{"formula": "monoclinic SrGeO3", "sg": "P2_1/c, no. 14", "xc": "DFT-HSE06", "theoretical least direct gap [eV]": 5.19, "lab value": "SrGeO3 (cubic perovskite, Pm-3m): smallest direct gap 3.5 eV"}
{"formula": "monoclinic Ag2ZrF7", "sg": "C2/c, no. 15", "xc": "r2SCAN+rVV10", "volume [Å³/atom]": 11.7}